Calculated properties

formula, space group, case, functional, remark, result, lab value
In2BiSbTe6, "Pm, #6", +3% biaxial strain in the (001) plane, TM, -, calculated Eg 0.27 eV, -
Ag8Ge, "I4/mmm, #139", -, optB88-vdW, doubtful: it includes the strain energy of another functional's geometry, ΔHf 0.04 eV atom⁻¹, -
MoTiS2Te2, "P-6m2, #187", -, vdW-DF-C09, doubtful: it includes the strain energy of another functional's geometry, ΔHf -0.82 eV atom⁻¹, -
CV2, "P-3m1, #164", -1.2% uniaxial strain along [11-20], DFT-r2SCAN, -, V/N 10.7 Å3/atom, unstrained CV2 (Pbcn): volume = 10.99 Å³/atom (diffraction)
GaZr4GeC2, "P-6m2, #187", -, PET-OMAD-S (machine-learned potential), -, VRH shear modulus G 84.27 GPa; isotropic Young's modulus in the Voigt–Reuss–Hill (VRH) scheme 208.0 GPa; elastic stiffness coefficient c11 237.6 GPa; elastic stiffness coefficient c12 75.21 GPa; elastic stiffness coefficient c13 79.61 GPa; elastic stiffness coefficient c33 228.8 GPa, -
alpha-B, "R-3m, #166", +1.2% biaxial strain in the (0001) plane, OFR2, -, V/N 7.5 Å3/atom, unstrained B (R-3m): volume = 7.32 Å³/atom (diffraction)
FeAgSb, "P4/nmm, #129", -, PBEsol+SOC, -, electronic density of states near the Fermi level (within about 0.2 eV) 0.569 states/eV per atom; highest spin magnetic moment among all atomic sites 2.540 μ_B; maximum absolute local orbital moment 0.098 μ_B, -
ZrHfY4N6, "C2/m, #12", -3.6% biaxial strain in the (001) plane, DFT-PBEsol, without LO-TO splitting, ω_max(Γ) 603 cm-1, -
Ba4Te3O, "Pm-3m, #221", -, DFT-r2SCAN, -, ΔHf -1.96 eV atom⁻¹, -
AlGa3NAs3, "Pmm2, #25", -, MACE-MPA-0 (machine-learned potential), -, lowest zone-center optical phonon frequency (negative if imaginary) 63.70 cm-1, -
Mg6GaSn, Amm2, -, PET-MAD-S 1.6 (machine-learned potential), -, V/N 21.7 Å3/atom, -
GaAlCu4S6, "Cm, #8", "+2.4% biaxial strain in the (001) plane, other dimensions held", HISS, -, electronic density of states near the Fermi level (within about 0.4 eV) 0.336 states/eV per atom; E_strained − E_unstrained 10.72 meV atom⁻¹; average in-plane stress (tensile positive) 3.766 GPa, -